DFT (LDA) predicts that a neutral Al interstitial in CsH4AlO2F4 (C2/c) (24-atom cell) has a total magnetic moment per cell of 1 μB. SCAN+rVV10 gives MgAs4 (P21/c) a median optical transition energy E_med of 3.819 eV. hybrid DFT (HSE06) gives the (010) face of Cd1 O6 Sr2 Te1 (C2/m) (d_slab = 8.6 Å) a theoretical lowest direct bandgap of 2.859 eV. In the lab, bulk Cd1 O6 Sr2 Te1 (P21/c) shows a band gap of 3.8 eV (powder, diffuse reflectance). DFT (LDA) gives Bi1 Se5 Y6 (C2/m) a N(E) within ~0.4 eV of EF of 0.456 states/eV per atom. optB88-vdW gives a potassium dopant on a strontium site in Ge3 Mg4 Sr1 (P4/mmm) (1/4 substitution) (remark: doubtful: it includes the strain energy of another functional's geometry) a substitutional energy of 0.90 eV. HISS predicts that the (001) face of Co1 Nb1 (Pnma) (d_slab = 7.5 Å) has a work function φ of 4.02 eV. DFT (r2SCAN) gives the (100) surface of MnAu2Sn6 (Immm) (9.0 Å film) a work function φ of 4.36 eV. SevenNet-0 (machine-learned potential) predicts that the (100) surface of Mg3MnO4 (I4/mmm) (4.3 Å film) (remark: not the ground state) has a surface energy per unit area of 0.75 J/m2. DFT (LDA) predicts that the (110) face of Cr1 Nb3 (Fm3̄m) (d_slab = 9.0 Å) (remark: doubtful: it includes the strain energy of another functional's geometry) has a surface energy per unit area of 2.51 J/m2. TASK gives Bi2 I2 S1 Se1 (Pm) a hole eff. mass (directional harmonic avg.) of 1.568 mₑ. r2SCAN+SOC predicts that a hafnium dopant on a niobium site in Nb4 O5 (P4₂/nmc) (1/16 substitution) (remark: doubtful: it includes the strain energy of another functional's geometry) has a substitutional energy of -1.33 eV. DFT (r2SCAN) gives the (110) surface of CaMgLa2 (P4mm) (13.0 Å film) an average nearest-neighbor distance ⟨dNN⟩ of 3.420 Å, a slab thickness between the outermost nuclei of 10.71 Å and a minimum nearest-neighbour distance of 3.337 Å.